{"formula": "MgCu2GeSe4", "sg": "I-42m", "case": "+3% uniaxial strain along [001], other dimensions held", "xc": "evGW0@r2SCAN", "calculated VBM–CBM gap [eV]": 0.74}
{"formula": "K2CdSiTe4", "sg": "I-42m", "case": "+2.4% shear strain between [110] and [001]", "xc": "r2SCAN+D4", "mean clamped-ion dielectric constant": 6.029, "long-wavelength refractive index n_∞ averaged over polarisation directions": 2.455}
{"formula": "Sc₂MoAlGa₂", "sg": "C2/m, #12", "xc": "HSE06", "calculated VBM–CBM gap [eV]": 0.00}
{"formula": "Sc₂OSeF₂", "sg": "R3̄m, #166", "xc": "GW (G₀W₀@r2SCAN)", "calculated direct band gap [eV]": 3.779}
{"formula": "In₃GaTe₄", "sg": "R3m, #160", "xc": "MACE-MPA-0+D3(BJ) (machine-learned potential)", "mean atomic volume [Å³ per atom]": 33.8}
{"formula": "theta-Al₂O₃", "xc": "SevenNet-0 (machine-learned potential)", "mean atomic volume [Å³ per atom]": 9.6, "lab value": "volume 9.37 Å³/atom (diffraction)"}
{"formula": "Mg2CuGaSe4", "sg": "I-42m", "xc": "PBEsol", "E_form [eV atom⁻¹]": -0.81}
{"formula": "Mg3ZnO4", "sg": "R-3m", "case": "-1.6% uniaxial strain along [1-100]", "xc": "PBEsol", "mean atomic volume [Å³ per atom]": 9.4}